According to HSE06, SrCaAt4 (P2/m) has a calculated VBM–CBM gap of 3.71 eV.

According to r2SCAN+rVV10, Y6Te5S (C2/m) has an Y 4d projected DOS at the Fermi level (states/eV per Y atom) of 0.30, a Te 5s projected DOS at the Fermi level (states/eV per Te atom) of 0.002, a Te 5p projected DOS at the Fermi level (states/eV per Te atom) of 0.024 and a S 3p projected DOS at the Fermi level (states/eV per S atom) of 0.009.

At the r²SCAN level, Li3AuO3 (P42/mnm) shows an average Bader volume of Li of 3.0 Å³, an average Bader volume of Au of 19.2 Å³ and an average Bader volume of O of 15.2 Å³.

According to r²SCAN, LiFeAs (P4/nmm) has a modulus of elasticity in shear of 36.0 GPa, a Young's modulus of 87.3 GPa, a Poisson's ratio σ of 0.21, a density ρ of 4.84 g/cm³, a bulk modulus −V(∂P/∂V) of 50.9 GPa and a universal anisotropy index A^U of 0.27. As measured, it has a bulk modulus of 57.3 GPa (powder, X-ray diffraction in a helium-loaded diamond anvil cell).

At the r2SCAN+rVV10 level, C5H5NO3SZn (P21/c) shows an E_above_hull of 263 meV atom⁻¹, an E_coh of 4.73 eV atom⁻¹ and a density ρ of 2.22 g/cm³.

At the r²SCAN level, TiRuOsSi (F-43m) shows a n(Ti 3d) per atom summed over filled states of 2.8, a VBM-referenced center of mass of the occupied Ti 3d partial DOS of -3.36 eV, a n(Ru 4d) per atom summed over filled states of 7.5, a VBM-referenced center of mass of the occupied Ru 4d partial DOS of -3.37 eV, a n(Os 5d) per atom summed over filled states of 7.2 and a VBM-referenced center of mass of the occupied Os 5d partial DOS of -3.51 eV.

According to r2SCAN+U+rVV10, Ag4CuCl7 (Cm) has a n(Ag 4d) per atom summed over filled states of 9.8, an occupied Ag 4d band center relative to the Fermi level of -2.46 eV, a n(Cu 3d) per atom summed over filled states of 9.4, an occupied Cu 3d band center relative to the Fermi level of -3.85 eV, a n(Cl 3p) per atom summed over filled states of 5.5 and an occupied Cl 3p band center relative to the Fermi level of -3.05 eV.

At the r2SCAN+rVV10 level, RbLuCuSe3 (Cmcm) shows a Lu 5d projected DOS at the Fermi level (states/eV per Lu atom) of 0.13, a Lu 4f projected DOS at the Fermi level (states/eV per Lu atom) of 0.020, a Cu 3d projected DOS at the Fermi level (states/eV per Cu atom) of 1.06 and a Se 4p projected DOS at the Fermi level (states/eV per Se atom) of 0.99.

According to r²SCAN, Na2USnS4 (P2/m) has a closest U–S contact distance of 2.67 Å, a closest Sn–S contact distance of 2.87 Å and a closest Na–S contact distance of 2.89 Å.

According to r²SCAN, AgZnAl4 (C2/m) has a width of the photon-energy range with hyperbolic dispersion of 0.00 eV and a mean imaginary part of the interband dielectric function from 800 to 2500 nm of 57.

At the r²SCAN level, Sc2Ni21B6 (Fm-3m) shows an electric field gradient Vzz at Sc of 0.00 ×10²¹ V/m², an electric field gradient Vzz at B of 0.22 ×10²¹ V/m², a η of the EFG at B of 0.00, an unsigned quadrupole coupling constant (QCC) of B of 0.219 MHz and a max. NQR freq. (B) of 0.109 MHz.

According to r²SCAN, ZrTiCo (Imma) has a n(Zr 4d) per atom summed over filled states of 3.2, an occupied Zr 4d band center relative to the Fermi level of -1.82 eV, a n(Ti 3d) per atom summed over filled states of 2.9, an occupied Ti 3d band center relative to the Fermi level of -1.66 eV, a n(Co 3d) per atom summed over filled states of 7.9 and an occupied Co 3d band center relative to the Fermi level of -1.99 eV.

According to r²SCAN, Ta4Nb5Rh (P4/mmm) (remark: metallic, and in good metals electrons carry most of the heat) has a B/G ratio of 4.22, a P-wave velocity VP of 4.63 km/s, a transverse speed of sound of 1.96 km/s, a mean sound velocity vm of 2.22 km/s, a T_Debye of 254 K and a minimum lattice thermal conductivity κ_min of 0.70 W/m·K.

At the GW (G₀W₀@r2SCAN) level, K2WO3S (C2/m) shows a calculated VBM–CBM gap of 6.12 eV.

According to r²SCAN, CuInHfS3 (P21/m) has a stiffness matrix element C46 of 5.7 GPa.

At the r2SCAN+U level, Eu2VO4 (C2/m) shows an absorption cross section per unit volume of a small sphere in water from 400 to 700 nm of 2.0 μm²/μm³ and an absorption cross section per unit volume of a small sphere in water from 700 to 1350 nm of 14 μm²/μm³.